Within mBEEF, PdZrSr2O6 (Fm-3m, no. 225) is found to have a theoretical energy band gap of 1.89 eV.
MgLi2Cl4 (Cmmm, no. 65) was studied in B3LYP, where its theoretical energy band gap equals 7.67 eV.
Within r2SCAN+D3(BJ), Ba3GeS2O3 (R3m, no. 160) is found to have a theoretical energy band gap of 3.30 eV.
Within rMS-RPBEl, CuNiIn2 (P4/mmm, no. 123) is found to have a theoretical energy band gap of 0.00 eV.
Within PBEsol, InAl3As2Sb2 (R3m) is found to have a theoretical energy band gap of 0.36 eV.
Within HSE06, HgSn3Pb2Se6 (Cm, no. 8) is found to have a theoretical energy band gap of 0.83 eV.
Rh3TaTi4 (P4/mmm, no. 123) was studied in r2SCAN+rVV10, where its theoretical energy band gap equals 0.00 eV.
In3Ga5P2As6 (R3m) (+1.6% biaxial strain in the (0001) plane, other dimensions held) was studied in LDA, where its theoretical energy band gap equals 0.00 eV.
Within HSE06+D3(BJ), orthorhombic silicon disulfide is found to have a theoretical energy band gap of 3.87 eV.
Au8WNb (Cmmm, no. 65) was studied in r2SCAN+rVV10, where its theoretical energy band gap equals 0.00 eV.
Within mTASK, ScLuCF2 (C2/m, no. 12) is found to have a theoretical energy band gap of 1.69 eV.
Sc6O (P-31m, no. 162) (uniaxial strain ∥ [0001]: -4.5%, transverse dimensions constant) was studied in r2SCAN+D3(BJ)-ATM, where its theoretical energy band gap equals 0.00 eV.
Within MS1, LaGeN2F (Cmcm, no. 63) (uniaxially strained by -1.6% along [100]) is found to have a theoretical energy band gap of 1.86 eV.
In2PSb (I-42d) was studied in HSE06, where its theoretical energy band gap equals 0.69 eV.
Within DD-RSH-CAM+SOC, BaF2 (P-62m) is found to have a theoretical energy band gap of 11.79 eV. In experiments on BaF2 (Fm-3m), the band gap is 10.5 eV.
Within optB86b-vdW, ordered MgHfAs0.5P1.5 (Pm, no. 6) is found to have a theoretical energy band gap of 0.00 eV.
Within HSE06+D3, C3BrN (P21/m, no. 11) is found to have a theoretical energy band gap of 4.91 eV.
PdHf2N (R-3m, no. 166) was studied in HSE06, where its theoretical energy band gap equals 0.00 eV.
Within HSE06, Sn2BaTe3 (C2/c, no. 15) is found to have a theoretical energy band gap of 1.36 eV.
Within HSE06, MoSc2O6 (I-42m, no. 121) is found to have a theoretical energy band gap of 4.67 eV.
MgZnS2 (I41/amd) was studied in HSE06, where its theoretical energy band gap equals 2.03 eV.
Within PBEsol, ordered AlAs0.2Sb0.8 (Imm2, no. 44) (at 1 GPa) is found to have a theoretical energy band gap of 0.86 eV.
Within HSE06, VTa2HfC2 (Pm, no. 6) is found to have a theoretical energy band gap of 0.00 eV.
Within r2SCAN-L, ReO3-type calcium hexafluorozirconate is found to have a theoretical energy band gap of 7.05 eV.
half-Heusler PbPtZr (lattice parameters set to ZrPtSn values) was studied in HSEsol, where its theoretical energy band gap equals 1.15 eV.
BiN2F5 (Immm, no. 71) (shear strain of +3.6% between the [010] and [100] directions) was studied in rVV10, where its theoretical energy band gap equals 2.08 eV.
Sr3Ca3CoCu2Al3 (Cm) (at 0.5 GPa) was studied in PBEsol, where its theoretical energy band gap equals 0.00 eV.
Within HSE06, MgZn3O4 (P-43m) is found to have a theoretical energy band gap of 2.91 eV. Experiment gives Mg0.25Zn0.75O (alloy, wurtzite, P63mc) a band gap of 3.8 eV (film, 300 K, optical absorption).
Within r2SCANh, ordered Cd0.75Zn0.25Se (Amm2, no. 38) (shear strain of +1.2% between the [010] and [100] directions) is found to have a theoretical energy band gap of 1.65 eV.
ordered Ga0.75Al0.25As (P-4m2, no. 115) was studied in DD-r2SCANH+SOC, where its theoretical energy band gap equals 1.66 eV. Experimentally, Ga0.75Al0.25As (alloy, F-43m) has a band gap of 1.81 eV (film, 300 K, direct, reflectivity).
ordered Cs0.5K0.5LiS (P4mm, no. 99) (lattice parameters set to CsKLi2Se2 values) was studied in HSE06, where its theoretical energy band gap equals 3.16 eV.
Within WC, CsCl-type InPd (biaxially strained by +1% in the (111) plane) is found to have a theoretical energy band gap of 0.00 eV. Experimentally, unstrained InPd (B2, Pm-3m) has a band gap of 0 eV (a metal, no gap).